First-principles data

DFT-PBEsol gives monoclinic NbSn$_3$S$_5$Se$_3$ [Cm] (P = 1 GPa) a mean density of states in a window of roughly ±0.4 eV centred on E$_F$ of 0.295 states/eV per atom.
rev-vdW-DF2 gives trigonal NiGeS$_3$ [P$\bar{3}$1m] an enthalpy of formation of -0.3 eV/atom.
optB88-vdW predicts that BaTiH4 [R-3m] has a mean density of states in a window of roughly ±0.2 eV centred on E$_F$ of 0.528 states/eV per atom.
DFT-PBEsol predicts that Ti2Cu2WRu3 [P4mm] (remark: without LO-TO splitting) has a highest phonon wavenumber at q = 0 (without LO–TO splitting) of 342 1/cm.
DFT (LDA) gives CuMo8 [I4/mmm] (on the lattice of TiMo8) a calculated bandgap energy of 0.0 eV.
MACE-MPA-0+D3(BJ) (machine-learned potential) predicts that rhombohedral Cu$_2$AlGaO$_4$ [R$\bar{3}$m] has an elastic tensor component C$_{44}$ of 33.29 GPa, a Poisson's ratio (Hill) of 0.322, a v$_L$ (polycrystal) of 6.649 km/s, a transverse elastic wave velocity in the polycrystal of 3.405 km/s and a Debye temperature Θ$_D$ from the average sound velocity of 517.2 K.
DFT-PBEsol gives monoclinic CrPd$_3$Au [C2/c] (AFM, alternating (001) planes) a crystal density of 12.78 g/cm^3 and a mean nearest-neighbour distance of 2.720 Å.
DFT-PBEsol predicts that LaMn7O12 [Im-3] (at 4 GPa) has a mean density of states in a window of roughly ±0.4 eV centred on E$_F$ of 0.498 states/eV per atom, a spin polarisation near the Fermi level of -28.89 % and a largest on-site spin moment of 3.724 μB. In experiments on LaMn7O12 (C2/m), the ordered moment is 3.86 μB (for Mn, the largest, on the A-site manganese, at 1.5 K, by neutron diffraction, on a powder).
mBEEF gives SrAuAl2Ge [I4mm] an average volume per atom of 21 Å3/atom.
SevenNet-l3i5 (machine-learned potential) predicts that tetragonal Hf$_5$FeZn$_4$ [P4/mmm] (remark: doubtful: it relaxed to a cell whose proportions differ from the given one's by over 8%) has an enthalpy of formation of -0.3 eV/atom.
DFT-PBEsol predicts that CuFeS2 [I-4] has a calculated bandgap energy of 0.0 eV. Experimentally, CuFeS2 (I-42d) has a band gap of 0.53 eV.
DFT-PBEsol gives monoclinic CoPt$_3$Ni$_4$ [C2/m] a mean density of states in a window of roughly ±0.2 eV centred on E$_F$ of 1.317 states/eV per atom, a spin polarisation near the Fermi level of -69.27 % and a largest on-site spin moment of 1.847 μB.
MS2 predicts that trigonal NaLiSc$_2$S$_4$ [P3m1] (-4.5% biaxial strain in (0001), no Poisson relaxation) has a m$_h$* (harmonic average over directions) of 0.506 m0.
DFT (r2SCAN) predicts that rhombohedral Pt$_4$GeTe$_5$ [R$\bar{3}$m] ((11$\bar{2}$0) plane strained biaxially by +1.2%) has an average volume per atom of 22 Å3/atom.
DFT-PBEsol predicts that tetragonal VZnHgGa [I4/mmm] has a mean density of states in a window of roughly ±0.4 eV centred on E$_F$ of 0.600 states/eV per atom, a G$_{Hill}$ of 56.30 GPa, a Hill-averaged Young's modulus of 147.2 GPa, a highest Gamma-point phonon wavenumber of the calculated cell of 237.2 1/cm, a ΔE relative to the Pmmm configuration of 3.932 meV per atom and a Poisson's ratio (Hill) of 0.307.
PET-OMAD-S (machine-learned potential) predicts that orthorhombic Zr$_3$Rh$_2$PdAlIn$_2$ [Amm2] ((001) plane strained biaxially by -2%) has an E$_{strained}$ − E$_{unstrained}$ of 7.917 meV per atom and an avg. in-plane stress (+ = tension) of -3.603 GPa.
SevenNet-l3i5 (machine-learned potential) predicts that FeCo3Zn4 [P4/mmm] has a B$_0$ of 146 GPa.
rSCAN predicts that tetragonal Ni$_2$Al$_3$ [I4/mmm] has a calculated bandgap energy of 0.0 eV.
MS0 predicts that Ru3Pt2Ag [Cm] (-1% biaxial strain in the (001) plane) has a mean density of states in a window of roughly ±0.2 eV centred on E$_F$ of 1.021 states/eV per atom.
DFT (LDA) gives bcc tin [Im$\bar{3}$m] a mean density of states in a window of roughly ±0.2 eV centred on E$_F$ of 0.593 states/eV per atom and a ⟨v$_F$⟩ of 14.36 10⁵ m/s.
PBEsol+D3(BJ) gives LiNbO3-type ZnSnO3 [R3c] (+1.5% biaxial strain in the (11-20) plane, other dimensions held) an electron effective mass m* of 0.17 m0.
DFT-PBEsol gives trigonal BaMgAg$_2$As$_2$O$_8$ [P$\bar{3}$] (remark: doubtful) a m$_h$* (harmonic average over directions) of 1.788 m0.
MACE-MPA-0 (machine-learned potential) gives trigonal Sn$_2$Ge$_3$C [P3m1] a G$_{Hill}$ of 22.85 GPa, a Hill-averaged Young's modulus of 61.03 GPa, an elastic tensor component C$_{11}$ of 88.59 GPa, an elastic tensor component C$_{12}$ of 47.77 GPa, an elastic tensor component C$_{13}$ of 41.31 GPa and an elastic tensor component C$_{33}$ of 121.8 GPa.
DFT-PBEsol gives orthorhombic Ba$_4$SrPbN$_2$Bi$_2$ [Cmmm] a B$_0$ of 43 GPa.
DFT (r2SCAN) gives tetragonal Ti$_5$RuFe$_4$ [P4/mmm] (uniaxially strained by +1.6% along [110]) a mean density of states in a window of roughly ±0.2 eV centred on E$_F$ of 0.203 states/eV per atom, an E$_{strained}$ − E$_{unstrained}$ of 2.513 meV per atom and a σ$_{uniaxial}$ (tensile > 0) of 4.219 GPa.
r2SCAN-L predicts that tetragonal Ir$_3$NiCu$_2$ [P4mm] (remark: doubtful: it includes the strain energy of another functional's geometry) has an enthalpy of formation of 0.1 eV/atom.
PBEsol0 gives rhombohedral Sc$_2$Y$_2$GaN$_5$ [R$\bar{3}$m] an elastic tensor component C$_{33}$ of 420.2 GPa, an elastic tensor component C$_{44}$ of 112.7 GPa, a Poisson's ratio (Hill) of 0.276, a v$_L$ (polycrystal) of 7.882 km/s, a transverse elastic wave velocity in the polycrystal of 4.386 km/s and a Debye temperature Θ$_D$ from the average sound velocity of 636.8 K.
hybrid DFT (HSE06) gives V2CSn [Ama2] a calculated bandgap energy of 0.0 eV.
DFT (LDA) gives orthorhombic RuSbP [Pmn2$_1$] (remark: doubtful: it includes the strain energy of another functional's geometry) an enthalpy of formation of -0.4 eV/atom.
mBJ predicts that tetragonal YTiTa$_2$O$_8$ [I$\bar{4}$] has a largest on-site spin moment of 0.903 μB.
M06-SX predicts that orthorhombic CdBe$_4$S$_3$Te$_2$ [Imm2] (strained +2.25% in shear between [001] and [100]) has a calculated direct gap E$_g$,dir of 2.205 eV.
MACE-MPA-0+D3(BJ) (machine-learned potential) predicts that In2SnS [I-42d] (+4.5% biaxial strain in the (001) plane, other dimensions held) has an E$_{strained}$ − E$_{unstrained}$ of 36.78 meV per atom and an avg. in-plane stress (+ = tension) of 3.848 GPa.